First-principles data

| compound | symmetry | system | functional | remark | result | measured |
|---|---|---|---|---|---|---|
| TiO2 (titanium dioxide) | P3_221 | +0.75% biaxial strain in the (0001) plane | PBEsol | - | energy relative to the unstrained structure 0.370 meV atom⁻¹; half-trace of the in-plane stress tensor (compression negative) 0.507 GPa | - |
| Nb2O9Rb3Ta | Cm | - | MACE-MPA-0 (machine-learned potential) | doubtful; without LO-TO splitting | highest Γ-point phonon frequency 784 cm^-1 | - |
| HfO3Sn | R-3 | +1.5% biaxial strain in the (0001) plane | rev-vdW-DF2 | - | directionally averaged hole effective mass (harmonic mean) 0.615 mₑ; energy relative to the unstrained structure 4.617 meV atom⁻¹; half-trace of the in-plane stress tensor (compression negative) 2.901 GPa | - |
| TiSiO4 (titanium orthosilicate) | Pnc2 | -2% biaxial strain in the (001) plane | PBE | - | calculated band gap 2.5 eV | - |
| SrLaAuSi3 | Amm2 | - | PET-MAD-S 1.6 (machine-learned potential) | - | Voigt–Reuss–Hill shear modulus 38.35 GPa; Hill-averaged Young's modulus 97.31 GPa; Poisson's ratio (Voigt–Reuss–Hill average) 0.269; longitudinal sound velocity vl (polycrystalline) 4.453 km s⁻¹; vt (polycrystal) 2.505 km s⁻¹; elastic Debye temperature θD 291.8 K | - |
| FeNaNbO4 | P4_322 | - | PBE+U | - | maximum site-projected spin moment 3.730 μ_B | - |
| TiTaAl2 | P3m1 | -2.4% biaxial strain in the (0001) plane | PBE | - | a-axis length 2.870 Å; lattice parameter c 27.90 Å; mass density 7.080 g/cm³; mean nearest-neighbour (NN) spacing 2.826 Å; shortest Al nearest-neighbour distance 2.804 Å; d_max from Al to its first coordination shell 2.876 Å | - |
| COZr2 | R-3m | - | RPBE | - | DOS within ~0.4 eV of EF 0.317 states/eV per atom | - |
| BKNiO3 | P2_12_12_1 | - | r2SCAN | - | magnetic moment 0.0 Bohr magnetons per atom | - |
| WTeMoO9 | P-3m1 | P-3m1 order with 0% unlike pairs | optB86b-vdW | doubtful: it includes the strain energy of another functional's geometry | ΔHf -1.7 eV per atom | - |
| MnPS3 | C2/m | +0.75% uniaxial strain along [010] | LDA | doubtful | directionally averaged hole effective mass (harmonic mean) 1.080 mₑ | - |
| orthorhombic lanthanum scandate | - | - | PBE | - | a-axis length 5.838 Å; length of lattice vector b 8.146 Å; lattice parameter c 5.700 Å; mass density 5.682 g/cm³; mean nearest-neighbour (NN) spacing 2.170 Å; shortest La nearest-neighbour distance 2.390 Å | a = 5.794, b = 8.095, c = 5.678 Å (295 K, on the paper's own axes), density 5.786 g/cm³ (perovskite, from unit-cell volume) |
| zinc-blende hafnium carbide | F-43m | - | PBE | - | incompressibility 161 GPa | HfC (Fm-3m): bulk modulus 241 GPa (298 K) |
| PdNi3 | Cmmm | +0.5% uniaxial strain along [001] | MACE-MPA-0 (machine-learned potential) | - | energy relative to the unstrained structure 0.205 meV atom⁻¹; uniaxial normal stress (compression negative) 1.069 GPa | - |
| S2SnZn | P4mm | at 1 GPa | SCAN | doubtful | DOS within ~0.2 eV of EF 0.134 states/eV per atom | - |
| PdNi | P-3m1 | -2% biaxial strain in the (0001) plane | revPBE | - | DOS within ~0.2 eV of EF 1.836 states/eV per atom; Fermi velocity averaged over the Fermi surface 2.298 10⁵ m/s; spin polarization P close to the Fermi level -71.84 %; maximum site-projected spin moment 0.835 μ_B | - |